{"formula": "BeCo2O4 (beryllium cobalt oxide)", "sg": "Fd-3m", "xc": "HSE06", "theoretical band gap [eV]": 4.1}
{"formula": "copper aluminum disulfide", "sg": "Pmc21", "xc": "r2SCAN+rVV10", "theoretical band gap [eV]": 2.1, "expt.": "CuAlS2 (chalcopyrite, I-42d): band gap 3.5 eV"}
{"formula": "GaZrSe", "sg": "I4/mmm", "xc": "r2SCAN+rVV10", "theoretical band gap [eV]": 0.0}
{"formula": "Ba2CuScO4", "sg": "P4/mmm", "xc": "HSE06", "theoretical band gap [eV]": 3.5}
{"formula": "CsPbTeF7", "sg": "Pmn21", "xc": "DD-r2SCANH with spin-orbit coupling", "theoretical band gap [eV]": 7.2}
{"formula": "Li2ZrF6", "sg": "P-31m", "xc": "r2SCAN+rVV10", "theoretical band gap [eV]": 7.5}
{"formula": "wurtzite ZnTe", "sg": "P63mc", "xc": "r2SCAN+D4", "theoretical band gap [eV]": 1.9, "expt.": "ZnTe (P63mc): band gap 2.3 eV (nanostructure, micro-photoluminescence of single nanowires at room temperature)"}
{"formula": "ordered AgGaTe1.2S0.8", "sg": "C222", "xc": "r2SCAN+rVV10", "theoretical band gap [eV]": 0.8}
{"formula": "LiCaH3 (lithium calcium hydride)", "sg": "R-3c", "xc": "HSE06", "theoretical band gap [eV]": 3.5}
{"formula": "SrNb2CN2", "sg": "P-3m1", "xc": "PBE", "theoretical band gap [eV]": 0.0}
{"formula": "NdTmS3 (neodymium thulium sulfide)", "sg": "Cmcm", "xc": "HSE06", "remark": "4f levels left out", "theoretical band gap [eV]": 1.4}
{"formula": "CaIrSi3", "sg": "I4mm", "xc": "r2SCAN", "theoretical band gap [eV]": 0.0, "expt.": "band gap 0 eV (a metal, no gap)"}